MACE-MPA-0 (machine-learned potential) predicts that the Ni3Sn(100) surface (Pmmn) (slab thickness = 8.5 Å) has a surface energy σ of 1.54 J m⁻². r2SCAN meta-GGA gives a neutral chlorine vacancy (VCl) (next to 1 Ti) in Cs4TiGeCl12 (R-3m) (vs. pure elements, 36 atoms/cell) (remark: doubtful: it includes the strain energy of another functional's geometry) an E_f of 2.50 eV. DFT (PBEsol) gives Br substituting for S (5-fold site) in a sheet of Sb4S3Te3 (1 in 6) a computed maximum gap around the Fermi energy of 0.436 eV and a computed E_gap (HOMO-LUMO) of 0.000 eV. DFT (PBE) gives phosphorus incorporated on the selenium sublattice (PSe) in a sheet of Sb2SeTe2 (1 out of 7) (remark: doubtful) a work function φ of 4.94 eV. DFT-LDA predicts that a 2D sheet of ZrPI (P3m1) (1L) has a hole effective mass (harmonic mean over directions) of 0.310 m_0. DFT (PBEsol) gives niobium incorporated on the zirconium sublattice (NbZr) in ordered Zr0.5Ti0.5N (P3m1) (1 out of 9) a unit cell dimension a of 3.035 Å, a lattice parameter c of 5.251 Å, a ⟨d_NN⟩ (dopant site, 6-fold coordination) of 2.192 Å and a volumetric strain based on volume per atom of -0.720 %. DFT (PBE) gives In2GaAl3P6 (Cm) an empirical-model Hv of 6.254 GPa, a longitudinal sound velocity v_l (polycrystalline) of 6.080 km s⁻¹, a polycrystalline transverse sound velocity of 3.454 km s⁻¹ and a Θ_D (elastic) of 404.5 K. LAK gives MgZn3S2Se2 (Fmm2) (remark: doubtful: it includes the strain energy of another functional's geometry) an energy of mixing ΔE_mix (reference states: Zn2SSe and Mg2SSe, both in space group P-4m2) of 5.732 meV/atom. DFT (PBEsol) predicts that the (001) surface of RhCu2 (I4/mmm) (16.4 Å film) has a surface energy σ of 2.21 J m⁻². DFT (PBEsol) gives neutral lithium in an interstitial position (Li_i) in Sn2GeSiO8 (C2) (vs. pure elements, 24 atoms/cell) (remark: doubtful: it relaxed to a cell whose proportions differ from the given one's by over 8%) an E_f of -0.11 eV. DFT (PBEsol) gives lead incorporated on the aluminum sublattice (PbAl) in manganese aluminium boride MAB phase (x_Pb = 10%) a density of states within about 0.4 eV of the Fermi energy of 0.603 states/eV per atom, a spin polarisation in the vicinity of the Fermi level of 12.04 %, a net μ_spin per cell of 7.3 Bohr magnetons and a highest spin moment of any atom of 0.459 Bohr magnetons. PET-OMat-S (machine-learned potential) gives Sn substituting for Al (next to 3 As and 1 Sb) in Al2AsSb (R3m) (1 in 14) an energy of substitution of 0.90 eV. PET-OMat-S (machine-learned potential) gives monoclinic gallium sesquioxide a volume of 11.0 Å³/atom. When Ga2O3 (C2/m) is measured, the volume is 10.44 Å³/atom (273 K, diffraction). r²SCAN+SOC predicts that RhGe (Pnma) has a density of states within about 0.2 eV of the Fermi energy of 0.413 states/eV per atom. DFT (PBEsol) gives rhombohedral perovskite barium metatitanate a volume of 12.8 Å³/atom. When it is measured, the volume is 12.84 Å³/atom (diffraction). DFT (PBEsol) gives silicon incorporated on the gallium sublattice (SiGa) (next to 4 Sb) in In2Ga4P3Sb3 (Pmm2) (1 out of 8) a density of states within about 0.4 eV of the Fermi energy of 0.152 states/eV per atom.